{"compound": "La2Pt2Pd4B", "space_group": "I4/mmm", "method": "MACE-MPA-0 (machine-learned potential)", "volume [Å³ per atom]": 18}
{"compound": "WMn2Si", "space_group": "Cmmm", "method": "BEEF-vdW", "volume [Å³ per atom]": 12}
{"compound": "Ir12CoNi2", "space_group": "I4/m", "method": "DFT-PBEsol", "volume [Å³ per atom]": 13}
{"compound": "Pt8In", "space_group": "I4/mmm", "method": "SevenNet-0 (machine-learned potential)", "volume [Å³ per atom]": 16}
{"compound": "K4OBr2", "space_group": "I4/mmm", "method": "r2SCAN+D4", "volume [Å³ per atom]": 31, "lab value": "volume 31.25 Å³/atom (diffraction)"}
{"compound": "CaRhN", "space_group": "P4/mmm", "method": "DFT-PBEsol", "volume [Å³ per atom]": 16}
{"compound": "dihafnium sulfide (Hf2S)", "space_group": "P63/mmc", "method": "DFT-PBEsol", "volume [Å³ per atom]": 19}
{"compound": "MoRu2Ni2", "space_group": "Fmm2", "method": "SOGGA11", "volume [Å³ per atom]": 13}
{"compound": "Nb2ZrVB3", "space_group": "Cm", "method": "DFT-PBEsol", "volume [Å³ per atom]": 13}
{"compound": "Ag5In2Sn2", "space_group": "P-1", "method": "DFT-PBEsol", "volume [Å³ per atom]": 20}
{"compound": "Cd2Zn4S2Te3Se", "space_group": "C2", "method": "Stillinger-Weber (force field)", "remark": "doubtful: it relaxed to a cell whose proportions differ from the given one's by over 8%", "volume [Å³ per atom]": 24}
{"compound": "Ni5SiAs", "space_group": "P4/mmm", "method": "HSEsol", "volume [Å³ per atom]": 11}
{"compound": "In6PAs5", "space_group": "R3", "method": "PET-OMAD-S+D3(BJ) (machine-learned potential)", "volume [Å³ per atom]": 27}
{"compound": "Cd2OTe", "space_group": "I-42d", "method": "MACE-MPA-0 (machine-learned potential)", "volume [Å³ per atom]": 25}
{"compound": "NaO2Cl", "space_group": "C2/c", "method": "DFT-r2SCAN", "volume [Å³ per atom]": 15}
{"compound": "NaLi2LaP2", "space_group": "P-3m1", "method": "PET-MAD-S 1.6+D3(BJ) (machine-learned potential)", "volume [Å³ per atom]": 19}